## CaLuNO (Pmma)
r²SCAN results
E$_{form}$: -2.45 eV/atom

## Be2Zn2Te3S (Pm)
SevenNet-l3i5+D3(BJ) (machine-learned potential) results
E$_{form}$: -0.45 eV/atom

## CuLu3Sb2Te2 (P-4m2)
r²SCAN results
V/N: 35.7 A^3/atom

## In$_{4}$PAsSb$_{2}$ (P$\bar{4}$m2)
HSE06 results
remark: doubtful: the gap is so narrow that the bands may be inverted
directional harmonic mean hole mass ⟨1/m$_{h}$*⟩⁻¹: 0.055 m₀

## lithium strontium copper arsenide (LiSr$_{2}$CuAs$_{2}$) (P$\bar{6}$m2)
PBEsol results
remark: without LO-TO splitting
highest Γ-point phonon frequency: 439 cm^-1

## K$_{3}$F$_{2}$Cl (P$\bar{3}$m1)
r²SCAN results
m$_{e}$*: 0.53 m₀

## Ga$_{2}$Cs$_{2}$As$_{2}$O (C2/m)
r²SCAN results
m$_{e}$*: 0.30 m₀

## CdSiBr6 (R-3)
BEEF-vdW results
E$_{form}$: -0.74 eV/atom

## Cd6SSe4Te (P3m1)
r2SCAN+rVV10 results
directional harmonic mean hole mass ⟨1/m$_{h}$*⟩⁻¹: 0.302 m₀

## Cd$_{6}$Te$_{5}$Se (Cm)
HSE06 results
V/N: 34.2 A^3/atom

## LaPtZn$_{2}$ intermetallic (R3m)
PBEsol results
remark: without LO-TO splitting
highest Γ-point phonon frequency: 208 cm^-1

## BaAgAl2Si (Imm2)
PBEsol results
V/N: 21.6 A^3/atom

## Sn7Ge9 (P3m1)
GFN1-xTB (tight binding) results
min. optical phonon freq. at Γ (imag. as negative): 17.72 cm^-1

## GaIn$_{4}$AsSb$_{4}$ (R3m)
HSE06 results
remark: doubtful: it includes the strain energy of another functional's geometry
E$_{form}$: -0.23 eV/atom

## TiV$_{2}$Ru intermetallic (F$\bar{4}$3m), under 6 GPa pressure
AM05 results
V/N: 13.2 A^3/atom

## HfVAl$_{6}$ intermetallic (P4/mmm)
r²SCAN results
bulk resistivity at room temperature: 19.2 uOhm cm

## GaTa$_{4}$C$_{2}$As (P$\bar{6}$m2)
HSE06 results
average DOS within approximately ±0.2 eV of the Fermi level: 0.255 states/eV per atom

## hollandite TiO2 (I4/m)
r²SCAN results
V/N: 12.8 A^3/atom
measured: TiO2 (P42/mnm): volume = 10.39 Å³/atom (diffraction)

## cadmium mercury sulfide (CdHg$_{3}$S$_{4}$) (R3m), under 0.5 GPa pressure
SevenNet-0 (machine-learned potential) results
min. optical phonon freq. at Γ (imag. as negative): 14.80 cm^-1

## NaKTeBrCl$_{5}$ (P1)
HSE06 results
computed electronic band gap: 3.69 eV

## tungsten aluminum carbide (W$_{8}$Al$_{3}$C) (P422)
r²SCAN results
computed electronic band gap: 0.00 eV

## LaLiBi$_{2}$ intermetallic (P4/nmm), at the lattice parameters of LaPdBi$_{2}$
vdW-DF-cx results
average DOS within approximately ±0.2 eV of the Fermi level: 0.288 states/eV per atom

## C40 VSi2 (P6222), +2% biaxial strain in the (11-20) plane
r²SCAN results
average DOS within approximately ±0.2 eV of the Fermi level: 0.574 states/eV per atom
energy difference ΔE with respect to the unstrained lattice: 14.65 meV atom⁻¹
average in-plane normal stress (+ tensile, − compressive): 8.919 GPa

## CaSrBaB$_{2}$O$_{6}$ (Cm)
PBEsol results
direction-averaged optical dielectric constant: 3.392
zero-frequency electronic refractive index (directional average): 1.842

## scandium gallium oxide (Sc$_{3}$GaO$_{6}$) (R$\bar{3}$)
HSE06+BSE results
E$_{b}$ (lowest direct exciton): 0.747 eV
lowest optically allowed excitonic transition energy: 5.634 eV
n at 589 nm including e–h interaction: 2.121

## strontium carbide (SrC$_{2}$) (C2/m)
PET-MAD-S 1.6+D3(BJ) (machine-learned potential) results
min. optical phonon freq. at Γ (imag. as negative): 73.85 cm^-1

## zirconium molybdenum aluminum nitride (ZrMo$_{2}$AlN$_{4}$) (P3m1), at the lattice parameters of WMo$_{2}$AlN$_{4}$
PBEsol results
average DOS within approximately ±0.2 eV of the Fermi level: 0.515 states/eV per atom

## Mg$_{3}$CdS$_{2}$Te$_{2}$ (Pm), (001) biaxial strain, ε = -1.5%
r²SCAN results
min. optical phonon freq. at Γ (imag. as negative): 42.20 cm^-1
direction-averaged optical dielectric constant: 4.915
zero-frequency electronic refractive index (directional average): 2.217

## Si$_{4}$CGe$_{3}$ (Amm2)
SCAN results
average DOS within approximately ±0.2 eV of the Fermi level: 0.058 states/eV per atom

## RhAsTe (P2$_{1}$3), at the lattice parameters of RhAsSe
r²SCAN results
min. optical phonon freq. at Γ (imag. as negative): 112.8 cm^-1
birefringence (n$_{e}$ − n$_{o}$): 0.000

## SrBrI (P4/nmm)
r2SCAN+D3(BJ) results
remark: without LO-TO splitting
highest Γ-point phonon frequency: 152 cm^-1

## Co2MnNiB2 (Fmm2), +0.75% shear strain between [001] and [100]
r²SCAN results
average DOS within approximately ±0.2 eV of the Fermi level: 0.293 states/eV per atom
near-E$_{F}$ spin polarization: -26.14 %
maximum local spin moment: 3.179 Bohr magnetons
energy difference ΔE with respect to the unstrained lattice: 0.218 meV atom⁻¹
τ: 1.028 GPa